Relaxed structures from a DFT study of interstitial Cr in As2Te3 (C2/m)

They can include metastable forms and reference structures, such as a clean host or a free molecule. Learned potentials proposed many of the starting structures, and made any amorphous part.

A periodic cell (20 As, 1 Cr and 30 Te atoms, charge -2, net moment 4 μB), relaxed in DD-RSH-CAM:
51
Lattice="-0.8559 0 9.9521 7.3066 -10.0542 0.0239 7.3066 10.0542 0.0239" pbc="T T T"
Te 5.465 -1.989 0.312
Te 5.396 6.049 0.349
Te 5.464 -6.057 0.357
Te 12.748 0.03 0.387
Te 5.537 1.987 0.397
As 10.16 -4.027 1.116
As 10.265 4.03 1.324
As 2.994 -2.073 1.43
As 3.02 1.865 1.424
As 10.304 0.038 1.581
Te 7.598 -8.072 2.707
Te 7.075 -3.658 2.722
Te 7.388 0.253 2.815
Te 7.52 4.114 2.834
Te 7.608 8.016 2.78
Te 11.242 -2.005 3.417
Te 3.782 -0.008 3.421
Te 3.779 -3.996 3.451
Te 11.019 2.026 3.505
Te 3.925 3.803 3.64
Cr 9.435 -4.117 3.897
As 1.254 -0.023 4.172
As 8.506 2.141 4.315
As 8.613 6.053 4.321
As 7.732 -1.804 4.426
As 8.715 -6.508 4.47
As 12.054 -0.254 5.336
As 5.466 -1.925 5.58
As 5.373 -6.037 5.732
As 5.139 5.939 5.74
As 5.136 2.042 5.754
Te 10.182 4.057 6.601
Te 9.998 -4.047 6.732
Te 9.849 -0.02 6.733
Te 2.537 -1.953 6.8
Te 2.726 1.956 6.789
Te 6.081 8.099 6.999
Te 6.235 -8.084 7.106
Te 6.293 -3.921 7.145
Te 6.259 4.014 7.215
Te 6.221 -0.054 7.291
As 3.609 -3.854 8.39
As 10.914 -1.907 8.487
As 3.594 -0.116 8.495
As 11.097 2.045 8.591
As 3.731 3.881 8.668
Te 8.459 -6.139 9.635
Te 8.412 -1.952 9.688
Te 1.103 0.026 9.708
Te 8.479 2.044 9.68
Te 8.457 6.037 9.687

A periodic cell (20 As, 1 Cr and 30 Te atoms, charge -2, net moment 4 μB), relaxed in DD-RSH-CAM with forces of up to 0.10 eV/Å left:
51
Lattice="-0.8559 0 9.9521 7.3066 -10.0542 0.0239 7.3066 10.0542 0.0239" pbc="T T T"
Te 5.502 -6.031 0.437
Cr 7.911 -3.97 0.396
Te 5.5 -2.029 0.388
Te 12.67 -0.028 0.41
Te 5.366 2.04 0.358
Te 5.116 6.047 0.361
As 2.959 -2.111 1.345
As 10.146 0.178 1.397
As 2.856 1.837 1.391
As 10.258 4.091 1.36
As 10.059 -4.025 1.678
Te 7.437 0.089 2.738
Te 7.418 4.077 2.651
Te 7.465 7.992 2.697
Te 7.489 -8.168 2.818
Te 7.409 -4.017 3.225
Te 3.674 -0.084 3.41
Te 10.888 2.073 3.442
Te 3.621 -4.039 3.459
Te 10.97 -1.98 3.457
Te 3.688 3.994 3.45
As 1.193 -0.126 4.209
As 8.389 2.109 4.175
As 8.417 6.009 4.179
As 8.498 -1.789 4.326
As 8.542 -6.274 4.372
As 12.336 -0.22 5.501
As 4.969 2.233 5.464
As 5.07 6.04 5.702
As 5.583 -6.161 5.912
As 5.516 -1.881 5.862
Te 3.022 -2.034 6.603
Te 10.026 0.07 6.629
Te 2.649 1.948 6.597
Te 10.375 4.013 6.598
Te 9.905 -4.008 6.663
Te 6.096 4.028 7.096
Te 6.12 8.037 7.111
Te 6.261 0.224 7.191
Te 6.327 -8.262 7.268
Te 6.44 -4.014 7.387
As 3.757 -4.028 8.489
As 3.724 0.069 8.497
As 11.076 1.947 8.542
As 10.712 -2.002 8.563
As 3.413 4.054 8.58
Te 8.172 -1.633 9.439
Te 8.193 -6.362 9.524
Te 8.492 6.028 9.515
Te 1.139 -0.091 9.607
Te 8.458 2.104 9.601

A periodic cell (20 As, 1 Cr and 30 Te atoms, charge +1, net moment 1 μB), relaxed in DD-RSH-CAM with forces of up to 0.10 eV/Å left:
51
Lattice="-0.8559 0 9.9521 7.3066 -10.0542 0.0239 7.3066 10.0542 0.0239" pbc="T T T"
Te 5.405 -6.06 0.354
Te 5.46 -2.033 0.367
Te 12.774 0.102 0.351
Te 5.429 1.988 0.362
Te 5.356 6.058 0.399
As 10.112 -3.958 1.098
As 2.921 -2.097 1.445
As 10.178 4.026 1.388
As 10.289 0.038 1.528
As 2.897 1.864 1.465
Te 6.984 -3.972 2.728
Te 7.503 0.035 2.657
Te 7.483 3.996 2.724
Te 7.544 8.024 2.671
Te 7.611 -8.033 2.842
Te 3.727 -0.026 3.37
Te 10.967 2.012 3.43
Te 3.613 -4.029 3.455
Te 11.369 -1.791 3.456
Te 3.879 3.913 3.531
Cr 9.67 -3.832 3.688
As 1.225 -0.079 4.209
As 8.464 2.001 4.22
As 8.408 6.014 4.232
As 7.759 -2.062 4.258
As 8.762 -6.303 4.509
As 5.352 -6.041 5.757
As 5.258 -2 5.765
As 12.617 -0.012 5.752
As 5.161 2.038 5.793
As 5.264 6.009 5.761
Te 10.051 -3.946 6.478
Te 10.134 -0.008 6.634
Te 10.163 4.039 6.563
Te 2.731 -1.994 6.686
Te 2.714 1.968 6.748
Te 6.301 -4.005 7.215
Te 6.266 8.036 7.239
Te 6.293 -8.024 7.295
Te 6.231 -0.025 7.281
Te 6.217 4.021 7.271
As 10.876 2.045 8.52
As 3.669 -4.013 8.58
As 10.997 -1.826 8.593
As 3.582 -0.097 8.574
As 3.626 3.89 8.64
Te 8.405 -1.908 9.601
Te 8.387 2.038 9.638
Te 8.374 -6.044 9.693
Te 1.065 -0.014 9.673
Te 8.422 6.023 9.662

A periodic cell (20 As, 1 Cr and 30 Te atoms, charge +1, net moment 3 μB), relaxed in DD-RSH-CAM with forces of up to 0.11 eV/Å left:
51
Lattice="-0.8559 0 9.9521 7.3066 -10.0542 0.0239 7.3066 10.0542 0.0239" pbc="T T T"
Te 5.562 -2.064 0.332
Te 12.784 0.097 0.322
Te 5.377 2.053 0.322
Te 5.4 -6.058 0.364
Te 5.217 6.086 0.4
As 9.971 -3.876 1.074
As 10.135 3.988 1.318
As 2.992 -2.165 1.512
As 2.893 1.837 1.495
As 10.389 0.054 1.624
Te 7.513 0.061 2.597
Te 7.486 4.021 2.726
Te 7.767 8.019 2.783
Te 7.059 -4.056 2.897
Te 7.643 -8.21 3.062
Te 11.658 -1.814 3.288
Te 3.927 -0.005 3.341
Te 3.719 -4.053 3.459
Te 10.958 2.054 3.468
Te 3.803 4.001 3.503
Cr 9.709 -3.645 3.686
As 8.429 1.998 4.201
As 7.775 -1.99 4.27
As 8.523 5.943 4.295
As 1.504 -0.154 4.398
As 8.797 -6.455 4.72
As 12.416 -0.097 5.516
As 5.213 -2.014 5.714
As 5.016 2.057 5.687
As 5.169 6.008 5.701
As 5.428 -6.031 5.789
Te 9.957 -3.881 6.482
Te 10.036 0.029 6.638
Te 10.213 4.04 6.563
Te 2.717 -2.035 6.707
Te 2.494 1.961 6.656
Te 6.149 0.083 7.134
Te 6.182 8.087 7.083
Te 6.291 -8.061 7.243
Te 6.317 -3.948 7.24
Te 6.083 4.008 7.222
As 10.906 -1.793 8.517
As 10.94 2.028 8.529
As 3.688 -4.092 8.571
As 3.61 -0.272 8.656
As 3.55 4.003 8.691
Te 8.36 -1.789 9.558
Te 8.41 2.012 9.637
Te 1.09 -0.067 9.729
Te 8.44 6.046 9.671
Te 8.279 -6.004 9.761

A periodic cell (20 As, 1 Cr and 30 Te atoms, charge +1, net moment 3 μB), relaxed in DD-RSH-CAM:
51
Lattice="-0.8559 0 9.9521 7.3066 -10.0542 0.0239 7.3066 10.0542 0.0239" pbc="T T T"
Cr 7.334 -4.015 0.055
Te 5.436 -6.064 0.354
Te 5.349 -1.898 0.437
Te 12.665 -0.033 0.364
Te 5.377 2.019 0.393
Te 5.409 6.009 0.387
As 2.809 -1.989 1.419
As 10.141 0.057 1.433
As 2.822 1.942 1.383
As 10.215 4.11 1.492
As 10.31 -4.077 1.561
Te 7.376 -8.06 2.585
Te 7.521 4.056 2.703
Te 7.405 8.019 2.675
Te 7.479 0.051 2.763
Te 7.335 -3.977 2.88
Te 3.6 -3.968 3.399
Te 10.953 -2.014 3.394
Te 3.508 -0.006 3.445
Te 10.965 2.034 3.434
Te 3.542 3.997 3.395
As 0.996 0.015 4.113
As 8.339 -6.132 4.152
As 8.496 -1.896 4.239
As 8.479 2.06 4.22
As 8.42 6.066 4.215
As 5.24 -6.147 5.759
As 12.593 -0.038 5.792
As 5.317 6.01 5.782
As 5.408 -1.905 5.866
As 5.467 2 5.855
Te 2.955 2.023 6.536
Te 10.141 -4.055 6.609
Te 2.908 -1.976 6.58
Te 10.113 -0.019 6.608
Te 10.089 4.031 6.641
Te 6.276 -8.086 7.23
Te 6.385 -4.058 7.157
Te 6.347 4.059 7.317
Te 6.247 8.015 7.284
Te 6.384 0.03 7.416
As 3.479 -4.016 8.44
As 3.637 3.971 8.525
As 10.893 -2.101 8.561
As 3.638 0.044 8.595
As 10.889 1.899 8.578
Te 8.413 -6.147 9.559
Te 8.338 -1.945 9.62
Te 1.076 -0.009 9.575
Te 8.367 6.043 9.627
Te 8.392 2.042 9.668

A periodic cell (20 As, 1 Cr and 30 Te atoms, charge -3, net moment 1 μB), relaxed in DD-RSH-CAM:
51
Lattice="-0.8559 0 9.9521 7.3066 -10.0542 0.0239 7.3066 10.0542 0.0239" pbc="T T T"
Te 5.36 -6.069 0.335
Te 5.406 2.047 0.293
Te 5.575 -2.009 0.356
Te 12.79 0.064 0.411
Te 5.318 6.028 0.4
As 10.082 -4.019 1.196
As 2.827 2.036 1.205
As 10.088 3.992 1.256
As 3.105 -1.971 1.549
As 10.381 -0.086 1.731
Te 7.03 -4.111 2.606
Te 7.72 8.181 2.747
Te 7.523 -0.023 2.752
Te 7.524 4.054 2.848
Te 7.61 -7.911 2.914
Te 3.883 0.085 3.317
Te 11.427 -1.921 3.433
Te 3.725 -4.018 3.504
Te 11.008 2.02 3.526
Te 3.884 3.997 3.564
Cr 9.53 -3.793 3.821
As 1.409 0.085 4.226
As 8.474 1.969 4.24
As 7.567 -2.208 4.268
As 8.518 6.146 4.251
As 8.783 -6.231 4.597
As 12.21 -0.075 5.487
As 5.029 -2.109 5.557
As 5.242 2.04 5.775
As 5.262 6.008 5.813
As 5.42 -6.131 5.851
Te 2.783 1.918 6.632
Te 10.213 4.018 6.618
Te 10.062 -3.94 6.661
Te 9.907 -0.031 6.736
Te 2.602 -2.018 6.757
Te 6.188 -0.128 7.118
Te 6.172 8.18 7.071
Te 6.247 -3.911 7.158
Te 6.336 -8.129 7.302
Te 6.284 4.036 7.304
As 3.66 -0.114 8.495
As 3.648 -4.015 8.583
As 10.972 -1.878 8.638
As 10.923 1.969 8.559
As 3.605 3.994 8.555
Te 8.274 -6.168 9.401
Te 8.432 -1.93 9.708
Te 1.124 -0.037 9.673
Te 8.392 1.98 9.663
Te 8.416 6.084 9.688

A periodic cell (20 As, 1 Cr and 30 Te atoms, charge -3, net moment 3 μB), relaxed in DD-RSH-CAM with forces of up to 0.10 eV/Å left:
51
Lattice="-0.8559 0 9.9521 7.3066 -10.0542 0.0239 7.3066 10.0542 0.0239" pbc="T T T"
Te 5.347 -6.086 0.34
Te 5.562 -2.022 0.37
Te 12.781 0.083 0.376
Te 5.499 2.03 0.38
Te 5.359 6.051 0.395
As 10.066 -4.047 1.027
As 10.018 4.02 1.229
As 2.93 2.013 1.365
As 3.063 -1.98 1.546
As 10.375 -0.086 1.72
Te 6.978 -4.141 2.6
Te 7.508 -0.1 2.764
Te 7.458 4.125 2.774
Te 7.697 8.215 2.767
Te 7.619 -7.947 2.903
Te 11.419 -1.923 3.391
Te 3.889 0.054 3.378
Te 3.675 -4.023 3.461
Te 10.938 2.03 3.523
Te 3.846 3.973 3.543
Cr 9.524 -3.841 3.811
As 8.379 1.981 4.146
As 8.467 6.12 4.217
As 7.556 -2.286 4.282
As 1.404 0.073 4.253
As 8.752 -6.287 4.593
As 12.195 -0.013 5.411
As 5.098 -2.117 5.627
As 5.346 -6.086 5.828
As 5.293 6.023 5.839
As 5.323 1.991 5.852
Te 10.152 4.05 6.615
Te 10.1 -3.969 6.677
Te 9.918 -0.012 6.7
Te 2.855 1.944 6.69
Te 2.637 -1.988 6.782
Te 6.184 8.23 7.016
Te 6.232 -0.171 7.149
Te 6.228 -8.156 7.184
Te 6.25 -3.952 7.211
Te 6.364 4.064 7.323
As 10.983 -1.835 8.545
As 3.642 -0.117 8.537
As 3.656 -4.001 8.614
As 10.886 2.002 8.567
As 3.792 3.948 8.617
Te 8.412 -6.133 9.528
Te 8.426 -1.884 9.636
Te 1.135 0.027 9.694
Te 8.339 1.967 9.653
Te 8.391 6.136 9.703

A periodic cell (20 As, 1 Cr and 30 Te atoms, charge -4), relaxed in DD-RSH-CAM:
51
Lattice="-0.8559 0 9.9521 7.3066 -10.0542 0.0239 7.3066 10.0542 0.0239" pbc="T T T"
Te 5.596 -1.978 0.262
Te 5.602 -6.09 0.376
Te 5.415 1.932 0.366
Te 12.538 0.033 0.519
Te 4.445 5.99 0.867
As 2.861 -2.092 1.341
As 2.813 1.769 1.27
As 9.157 -4.361 1.356
As 10.08 4.064 1.528
Cr 7.893 -2.14 1.672
As 9.447 -0.225 1.878
Te 7.534 8.018 2.187
Te 7.59 3.967 2.541
Te 7.416 -8.045 2.659
Te 7.165 0.079 3.016
Te 6.45 -3.812 3.241
Te 3.46 0.056 3.305
Te 3.222 -3.941 3.496
Te 11.272 2.006 3.511
Te 4.44 4.05 3.468
Te 11.718 -2.002 3.621
As 9.221 -5.187 3.699
As 9.126 -2.632 3.857
As 0.907 -0.035 3.944
As 7.93 6.103 4.002
As 9.176 2.068 5.04
As 5.316 -6.248 5.618
As 12.393 -0.156 5.643
As 5.373 2.358 5.728
As 5.894 -1.982 5.756
As 5.146 6.138 5.801
Te 3.348 -1.885 6.245
Te 9.875 -0.034 6.588
Te 2.844 2.1 6.57
Te 10.124 4.099 6.561
Te 9.98 -4.085 6.727
Te 6.359 -8.131 7.146
Te 6.495 -4.204 7.191
Te 6.53 0.343 7.344
Te 6.132 8.101 7.313
Te 6.318 4.172 7.394
As 3.819 0.069 8.322
As 3.354 3.998 8.603
As 4.06 -4.09 8.663
As 10.86 1.947 8.798
As 10.636 -1.989 8.979
Te 8 -1.824 9.22
Te 8.025 -6.277 9.339
Te 1.17 -0.043 9.418
Te 8.601 5.996 9.555
Te 8.293 2.014 9.801

A periodic cell (20 As, 1 Cr and 30 Te atoms, charge -4, net moment 2 μB), relaxed in DD-RSH-CAM:
51
Lattice="-0.8559 0 9.9521 7.3066 -10.0542 0.0239 7.3066 10.0542 0.0239" pbc="T T T"
Te 5.554 -1.976 0.246
Te 5.662 -6.04 0.298
Te 5.332 1.931 0.407
Te 12.575 0.086 0.562
Te 4.467 5.965 0.89
As 9.201 -4.487 1.306
As 2.846 -2.076 1.315
As 2.755 1.751 1.298
As 10.081 4.228 1.456
Cr 7.805 -2.377 1.77
As 9.675 0.345 1.755
Te 7.493 8.026 2.096
Te 7.58 4.028 2.432
Te 7.347 -8.051 2.757
Te 7.287 0.097 2.898
Te 3.43 0.053 3.324
Te 6.403 -4.042 3.384
Te 3.198 -3.927 3.539
Te 11.148 1.975 3.487
Te 4.491 4.034 3.499
Te 11.713 -2.054 3.6
As 9.245 -5.23 3.671
As 9.185 -2.722 3.927
As 0.848 -0.084 3.929
As 7.886 6.148 3.932
As 9.065 1.98 5.048
As 12.351 -0.265 5.63
As 5.329 -6.351 5.7
As 5.346 2.315 5.685
As 5.926 -1.87 5.781
As 5.14 6.09 5.807
Te 3.364 -1.88 6.283
Te 10.174 3.973 6.55
Te 9.836 -0.077 6.589
Te 2.826 2.102 6.59
Te 9.99 -4.086 6.771
Te 6.336 -8.24 7.205
Te 6.606 -3.994 7.24
Te 6.13 8.066 7.331
Te 6.487 0.372 7.375
Te 6.272 4.117 7.389
As 3.788 0.098 8.337
As 4.177 -4.02 8.535
As 3.354 3.95 8.616
As 11.028 2.001 8.748
As 10.615 -2.006 9.045
Te 8.001 -6.351 9.271
Te 8.039 -1.661 9.356
Te 1.121 -0.075 9.449
Te 8.577 6.041 9.484
Te 8.33 2.155 9.749

A periodic cell (20 As and 30 Te atoms), relaxed in HSE06:
50
Lattice="-0.8559 0 9.9521 7.3066 -10.0542 0.0239 7.3066 10.0542 0.0239" pbc="T T T"
Te 5.363 6.047 0.336
Te 5.384 -6.011 0.392
Te 5.391 -2.003 0.4
Te 12.673 0.022 0.38
Te 5.384 2.017 0.354
As 10.181 -4.021 1.425
As 2.878 -2.014 1.373
As 2.903 1.98 1.423
As 10.186 4.069 1.413
As 10.194 0.054 1.458
Te 7.418 4.029 2.618
Te 7.406 8.068 2.581
Te 7.472 -8.013 2.699
Te 7.481 0.008 2.743
Te 7.5 -4.008 2.779
Te 3.524 -4.002 3.398
Te 10.959 -1.976 3.396
Te 3.572 -0.016 3.387
Te 10.903 2.066 3.401
Te 3.654 4.002 3.373
As 1.082 -0.019 4.101
As 8.335 6.061 4.095
As 8.504 -6.035 4.222
As 8.512 -1.998 4.239
As 8.419 2.06 4.16
As 12.58 0.022 5.828
As 5.318 2.017 5.812
As 5.215 6.052 5.763
As 5.428 -6.012 5.877
As 5.462 -2.005 5.887
Te 10.069 -4.012 6.621
Te 2.968 -2.008 6.568
Te 10.115 0.046 6.631
Te 2.852 1.991 6.605
Te 10.245 4.062 6.606
Te 6.255 4.058 7.245
Te 6.242 8.047 7.241
Te 6.324 -8.068 7.32
Te 6.356 0.052 7.337
Te 6.398 -4.019 7.404
As 3.643 -4.006 8.581
As 10.859 -1.98 8.62
As 3.607 -0.008 8.551
As 10.872 2.043 8.575
As 3.551 4.01 8.563
Te 1.11 -0.004 9.579
Te 8.389 2.041 9.629
Te 8.426 6.05 9.579
Te 8.385 -6.036 9.667
Te 8.377 -1.988 9.682
